According to BEEF-vdW, the FeIr2Rh(1 0 0) surface [I-4m2] (3.8 Å film) has a net magnetic moment of 0.94 μB/atom. According to DFT (PBEsol), the FePd2Cu(1 1 0) surface [P4/mmm] (7.7 Å film) has a net magnetic moment of 0.91 μB/atom. At the DFT (PBEsol) level, the (010) surface of VPd5 [Cmmm] (17.1 Å film) shows a net magnetic moment of 0.07 μB/atom. According to DFT (LDA), PdFeOTe [P4/nmm] has a net magnetic moment of 0.71 μB/atom. At the DFT (PBEsol) level, a (110) thin film of Co2PtNi2 (about 7 Å thick (on the ordered crystal's own axes), with Pd for the outermost Pt) shows a net magnetic moment of 1.02 μB/atom. According to DFT (r2SCAN), PtZnCo7 [Imm2] has a net magnetic moment of 1.43 μB/atom. According to hybrid DFT (HSE06), MnCoPtGa [F-43m] has a net magnetic moment of 1.34 μB/atom. According to PBEsol+SOC, Dy2CuGa [P4/mmm] (remark: not the ground state) has a net magnetic moment of 2.31 μB/atom. At the EV93 level, the (110) surface of Fe4Co5 [I4/mmm] (11.9 Å film) shows a net magnetic moment of 2.21 μB/atom. At the DFT (PBEsol) level, the L21 ErCu2In(1 1 0) surface (9.2 Å film) shows a net magnetic moment of 0.64 μB/atom. At the mBJ level, ScIn2CrO6 [R3] shows a net magnetic moment of 0.30 μB/atom. According to vdW-DF-cx, the HfCrP(0 0 1) surface [Pnma] (3.7 Å film) (remark: doubtful) has a net magnetic moment of 0.04 μB/atom. At the BEEF-vdW level, the V5Co8(10-11) surface [R-3m] (11.8 Å film) (remark: doubtful) shows a net magnetic moment of 0.23 μB/atom. At the rVV10+U level, PrCuSb2 [P4/nmm] shows a net magnetic moment of 0.50 μB/atom. Experiment gives PrCuSb2 (P4/nmm) a saturation moment per atom of 0.35 μB (layered tetragonal, single crystal, in a saturating field, along c, 3 K, SQUID magnetisation). At the DFT (LDA) level, a sheet of VSn3SSe7 [Pm] (1 layer) shows a net magnetic moment of 0.07 μB/atom. According to r2SCAN+D3(BJ), HfZrTiVTe8 [Cm] has a net magnetic moment of 0.13 μB/atom.